First-principles data

Q: What does PW91 give for monoclinic HfO₂?
A: The atomic volume is 11.7 Å³/atom.
Experiment gives it a volume of 11.53 Å³/atom (diffraction).